Calculated properties

PBE+D3(BJ) run on Ge3S2Se4 (P3m1) finished: V/N = 21.3 Å³ per atom
PET-MAD-S 1.6 (machine-learned potential) run on Ca3AsI3 (Pm-3m) finished: polycrystalline longitudinal sound velocity = 3.848 km s⁻¹, speed of sound (shear waves, polycrystal) = 2.268 km s⁻¹, elastic Debye temperature θD = 230.0 K
GGA-PBE run on lead scandium tantalum oxide (Pmm2) (remark: doubtful) finished: hole effective mass (harmonic mean over directions) = 0.577 m₀
SevenNet-0+D3(BJ) (machine-learned potential) run on InGa7Se7S (P3m1), -1% uniaxial strain along [11-20] finished: total energy per atom referenced to zero strain = 0.553 meV/atom, uniaxial tensile stress (negative in compression) = -0.703 GPa
GGA-PBEsol run on Mn3AlC (Pm-3m) finished: length of lattice vector a = 3.759 Å, mass density = 6.370 g/cm3, mean nearest-neighbour distance = 2.035 Å; vs expt.: a = 3.872 Å (E2_1)
GGA-PBE run on CoAg3 (P-6m2) finished: length of lattice vector a = 2.825 Å, lattice parameter c = 9.387 Å, mass density = 9.792 g/cm3, mean nearest-neighbour distance = 2.766 Å, minimum first-shell distance around Ag = 2.747 Å, longest Ag bond length in the first coordination shell = 2.971 Å
r²SCAN run on Au2Bi (Fd-3m) finished: V/N = 21.8 Å³ per atom; vs expt.: volume = 20.87 Å³/atom (diffraction)
GGA-PBEsol run on TlSbSn2O6 (Amm2) finished: V/N = 13.8 Å³ per atom